Computed values

r²SCAN gives Ni5Mn2Sb in I4/mmm a net moment of 0.00 μB per atom.
r²SCAN gives tetragonal MnRu2PtNi4 in P4/mmm (in the MnFe2PtNi4 lattice) a net moment of 1.18 μB per atom.
HSE predicts that orthorhombic MnCoB2 in Pmc21 (under 2 GPa pressure) (remark: doubtful: the cell isn't fully relaxed) has a net moment of 1.18 μB per atom. As measured, Co0.5Mn0.5B (alloy, Pnma) at ambient pressure has a saturation moment per atom of 0.4245 μB (VSM).
BLYP predicts that Mn3Sn in Fm-3m (remark: not the ground state) has a net moment of 1.65 μB per atom.